We ran PET-MAD-S 1.6 (machine-learned potential) on BaPd2PSb [P4mm] (remark: without LO-TO splitting) and found that its highest zone-center phonon frequency is 257 cm-1.
When NbVAg2O6 [Fm-3m] (same cell size and shape as Na2VNbO6) is calculated with MACE-MPA-0 (machine-learned potential) (remark: without LO-TO splitting), the highest zone-center phonon frequency is 885 cm-1.
When LaSi [Cmcm] is calculated with PET-OMat-S (machine-learned potential) (remark: without LO-TO splitting), the highest zone-center phonon frequency is 288 cm-1.
We ran Tersoff (force field) on GeSi2 [C2/m] (remark: without LO-TO splitting) and found that its highest zone-center phonon frequency is 532 cm-1.
We ran PBEsol on TaSi [Fm-3m] (remark: without LO-TO splitting) and found that its highest zone-center phonon frequency is 371 cm-1.
When ZrGeO4 [Pmn21] is calculated with SevenNet-0+D3(BJ) (machine-learned potential) (remark: without LO-TO splitting), the highest zone-center phonon frequency is 788 cm-1. As measured, ZrGeO4 (I41/a) has a highest zone-centre phonon of 802 cm⁻¹ (powder, Raman spectroscopy).
When SiO2 [I41/amd] (uniaxial [100] strain of -2.4%) is calculated with BKS (force field) (remark: without LO-TO splitting), the highest zone-center phonon frequency is 1069 cm-1. In experiments on unstrained SiO2 (P42/mnm), the highest zone-centre phonon is 966.2 cm⁻¹ (Raman).
When NbSiC2 [P63mc] is calculated with PET-MAD-S 1.6 (machine-learned potential) (remark: without LO-TO splitting), the highest zone-center phonon frequency is 773 cm-1.
When MoWSTe3 [P3m1] is calculated with rVV10 (remark: without LO-TO splitting), the highest zone-center phonon frequency is 360 cm-1.
We ran SevenNet-l3i5 (machine-learned potential) on AlY2ScO6 [R3] (remark: without LO-TO splitting) and found that its highest zone-center phonon frequency is 627 cm-1.
When β-CuCl is calculated with SevenNet-l3i5 (machine-learned potential) (remark: without LO-TO splitting), the highest zone-center phonon frequency is 235 cm-1. Experimentally, CuCl (F-43m) has a highest zone-centre phonon of 173 cm⁻¹ (single crystal, 80 K, Raman).
We ran PET-OMAD-S (machine-learned potential) on In4AsSb3 [Amm2] (remark: without LO-TO splitting) and found that its highest zone-center phonon frequency is 195 cm-1.
We ran PBEsol on InAl3P4 [P-43m] (+0.5% (001) biaxial strain) (remark: without LO-TO splitting) and found that its highest zone-center phonon frequency is 421 cm-1.
We ran PBEsol on an ultrathin sheet of MoSe2 (same cell size and shape as NbSe2) (remark: without LO-TO splitting) and found that its highest zone-center phonon frequency is 340 cm-1.
When NbAlO4 [Pbcn] (+2.4% (001) biaxial strain) is calculated with r2SCAN (remark: without LO-TO splitting), the highest zone-center phonon frequency is 828 cm-1.
When L10 FeNi (+0.5% (001) biaxial strain) is calculated with PET-OMat-S (machine-learned potential) (remark: without LO-TO splitting), the highest zone-center phonon frequency is 282 cm-1.